Simulation summary

1. yttrium trifluoride (#176): PBEsol ΔSCF, scaled to measurement E_abs(Ce³⁺, lowest 4f→5d) 5.31 eV, Ce³⁺ 5d–4f emission energy 4.57 eV